r2SCAN predicts that CaGa2Se2Te2 (Cccm) has a density of 4.867 g/cm³, a mean distance to the nearest neighbour of 2.603 Å, a lattice constant a of 6.557 Å, a lattice constant b of 10.91 Å, a lattice constant c of 11.30 Å and a mean distance from the Ca site to its 8 nearest neighbours of 3.295 Å.

r2SCAN gives FeMn3B2 (Fmm2) a density of 7.900 g/cm³, a mean distance to the nearest neighbour of 2.102 Å, a lattice constant a of 4.027 Å, a lattice constant b of 7.002 Å, a lattice constant c of 7.224 Å and a mean distance from the Mn site to its 15 nearest neighbours of 2.441 Å.

r2SCAN predicts that Ta3Ga (Pm-3n) has a density of 14.80 g/cm³, a mean distance to the nearest neighbour of 2.657 Å, a lattice constant a of 5.161 Å and a mean distance from the Ta site to its 14 nearest neighbours of 2.999 Å.

r2SCAN predicts that Ta2CrFe (Fm-3m) ((001) in-plane biaxial strain of +3%) has a density of 13.11 g/cm³, a mean distance to the nearest neighbour of 2.685 Å, a shortest distance from Ta to its first shell of neighbours of 2.685 Å, a longest distance from Ta to its first shell of neighbours of 2.685 Å and a strain normal to the (001) plane of -1.473 %.

r2SCAN gives HfTe (P-6m2) a density of 10.88 g/cm³, a mean distance to the nearest neighbour of 2.893 Å, a lattice constant a of 3.746 Å, a lattice constant c of 3.842 Å and a mean distance from the Hf site to its 6 nearest neighbours of 2.893 Å.

r2SCAN gives SnSi4 (C2/m) a density of 3.388 g/cm³, a mean distance to the nearest neighbour of 2.392 Å, a lattice constant a of 13.28 Å, a lattice constant b of 3.993 Å, a lattice constant c of 9.812 Å and a β of the conventional cell of 119.5 °.

HSE06 gives AgZnNO4 (I-4) a density of 4.704 g/cm³, a mean distance to the nearest neighbour of 1.589 Å, a lattice constant a of 5.090 Å, a lattice constant c of 6.847 Å and a mean distance from the N site to its 4 nearest neighbours of 1.364 Å.

r2SCAN gives NbSe (P63/mmc) a density of 8.002 g/cm³, a mean distance to the nearest neighbour of 2.642 Å, a lattice constant a of 3.433 Å, a lattice constant c of 6.989 Å and a mean distance from the Se site to its 6 nearest neighbours of 2.642 Å.

r2SCAN predicts that Hf5Pt3 (P-4m2) has a density of 16.51 g/cm³, a mean distance to the nearest neighbour of 2.699 Å, a lattice constant a of 5.306 Å, a lattice constant c of 5.278 Å and a mean distance from the Hf site to its first shell of neighbours of 2.721 Å.

r2SCAN predicts that In5NAs4 (Imm2) has a density of 5.812 g/cm³, a mean distance to the nearest neighbour of 2.458 Å, a lattice constant a of 4.153 Å, a lattice constant b of 20.99 Å, a lattice constant c of 5.820 Å and a mean distance from the In site to its first shell of neighbours of 2.498 Å.

r2SCAN predicts that Mo2Co (I4/mcm) has a density of 10.04 g/cm³, a mean distance to the nearest neighbour of 2.478 Å, a lattice constant a of 5.904 Å, a lattice constant c of 4.761 Å and a mean distance from the Mo site to its 15 nearest neighbours of 2.871 Å.

r2SCAN gives Ti5W (P4/mmm) a density of 6.907 g/cm³, a mean distance to the nearest neighbour of 2.773 Å, a lattice constant a of 3.161 Å and a mean distance from the Ti site to its first shell of neighbours of 2.918 Å.

r2SCAN gives NaAuF6 (R-3) a density of 5.328 g/cm³, a mean distance to the nearest neighbour of 2.005 Å, a lattice constant a of 7.297 Å, a lattice constant c of 6.771 Å and a mean distance from the Na site to its 12 nearest neighbours of 2.727 Å. Measurements on it find a = 5.237, c = 15.042 Å (powder XRD).

HSE06 gives Rb2PoI6 (I4/m) a density of 4.453 g/cm³, a mean distance to the nearest neighbour of 3.189 Å, a lattice constant a of 8.279 Å, a lattice constant c of 12.42 Å and a mean distance from the I site to its first shell of neighbours of 2.997 Å.

r2SCAN predicts that In4N3As (Pm) has a density of 6.548 g/cm³, a mean distance to the nearest neighbour of 2.221 Å, a lattice constant a of 6.078 Å, a lattice constant b of 3.688 Å, a lattice constant c of 6.520 Å and a β of the conventional cell of 90.71 °.

r2SCAN gives CoRh4Al5 (P4/m) a density of 7.829 g/cm³, a mean distance to the nearest neighbour of 2.527 Å, a lattice constant a of 6.590 Å, a lattice constant c of 2.957 Å and a mean distance from the Co site to its 8 nearest neighbours of 2.500 Å.

PBEsol predicts that Ce6IrO12 (R-3) has a density of 7.497 g/cm³, a mean distance to the nearest neighbour of 2.185 Å, a lattice constant a of 10.02 Å, a lattice constant c of 9.369 Å and a mean distance from the Ce site to its 7 nearest neighbours of 2.357 Å.

r2SCAN gives ordered MgAl1.5In1.5 (C222) a density of 4.751 g/cm³, a mean distance to the nearest neighbour of 3.027 Å, a lattice constant a of 6.146 Å, a lattice constant b of 8.682 Å, a lattice constant c of 6.209 Å and a mean distance from In to its 12 nearest neighbours of 3.089 Å.

r2SCAN gives Ti4GaSi (I422) a density of 5.021 g/cm³, a mean distance to the nearest neighbour of 2.602 Å, a lattice constant a of 6.201 Å, a lattice constant c of 4.976 Å and a mean distance from the Ti site to its 15 nearest neighbours of 3.012 Å.

r²SCAN+D3(BJ) gives InS (indium(II) sulfide) (P-6m2) a density of 4.620 g/cm³, a mean distance to the nearest neighbour of 2.521 Å, a lattice constant a of 3.872 Å, a lattice constant c of 16.27 Å and a mean distance from the S site to its 3 nearest neighbours of 2.521 Å. In the lab, InS (Pnnm) shows a density of 5.18 g/cm³.

r2SCAN predicts that cuprostibite (dicopper antimonide) has a density of 8.527 g/cm³, a mean distance to the nearest neighbour of 2.591 Å, a lattice constant a of 4.004 Å, a lattice constant c of 6.046 Å and a mean distance from the Cu site to its first shell of neighbours of 2.611 Å. Experimentally, Cu2Sb (P4/nmm) has a density of 8.339 g/cm³ and a = 3.99, c = 6.09 Å (Cu2Sb type).

r²SCAN+D3(BJ) predicts that AlTe (P63/mmc) has a density of 5.206 g/cm³, a mean distance to the nearest neighbour of 2.915 Å, a lattice constant a of 4.008 Å, a lattice constant c of 7.090 Å and a shortest distance from Al to another atom of 2.915 Å.

r2SCAN gives SnS3 (P4/mmm) a density of 4.338 g/cm³, a mean distance to the nearest neighbour of 2.729 Å, a lattice constant a of 3.882 Å, a lattice constant c of 5.458 Å and a mean distance from the S site to its 6 nearest neighbours of 2.740 Å.

r2SCAN predicts that Au2CdSiTe4 (I-42m) has a density of 7.018 g/cm³, a mean distance to the nearest neighbour of 2.642 Å, a lattice constant a of 6.327 Å, a lattice constant c of 12.35 Å and a mean distance from the Cd site to its 4 nearest neighbours of 2.875 Å.